Calculated properties

1. Ti₂TaFe₄Ru₂Ge₃ [I4/mmm, tetragonal]: DFT (r2SCAN) V/N 12.9 Å³ per atom
2. Sr₃Al₅P [Imm2, orthorhombic]: DFT (r2SCAN) V/N 25.2 Å³ per atom
3. Mo₃PN₄ [P6₃mc, hexagonal], ISPIN = 1: r2SCAN+rVV10 V/N 10.2 Å³ per atom
4. ZnCr₂ZrSe₆ [I4₁/amd, tetragonal]: r2SCAN+rVV10 V/N 22.4 Å³ per atom
5. SnMo2Se5 [P-1]: r2SCAN+rVV10 V/N 22.5 Å³ per atom
6. CuGe₂O₅ [P2₁/m, monoclinic]: DFT (r2SCAN) V/N 9.7 Å³ per atom
7. Sr₃Y₂Sb₄ [P-3m1, trigonal]: DFT (r2SCAN) V/N 38.3 Å³ per atom
8. CrSi₂N₄ [Fd-3m, cubic]: DFT (r2SCAN) V/N 8.8 Å³ per atom
9. BeWN2 [P3m1]: DFT (r2SCAN) V/N 9.0 Å³ per atom
10. Fe₃Sb₂ [C2/m, monoclinic]: r2SCAN+rVV10 V/N 19.4 Å³ per atom
11. Ag₂W₂O₇ [Cmc2₁, orthorhombic]: hybrid DFT (HSE06) V/N 13.5 Å³ per atom [experiment: Ag2W2O7 (P-1): volume 13.88 Å³/atom (diffraction)]
12. Sc₃AlTe₆ [Cm, monoclinic], ISPIN = 1: r2SCAN+rVV10 V/N 30.6 Å³ per atom
13. Ni₂Pd₂PtAg [P4/mmm, tetragonal]: DFT (r2SCAN) V/N 14.0 Å³ per atom
14. Sc₂MoO₅ [P-1, triclinic]: DFT (r2SCAN) V/N 11.6 Å³ per atom
15. CoBe2 [I4/mmm]: DFT (r2SCAN) V/N 8.3 Å³ per atom
16. MnFeO₂(OH) [P-1, triclinic]: r2SCAN+U+rVV10 V/N 9.5 Å³ per atom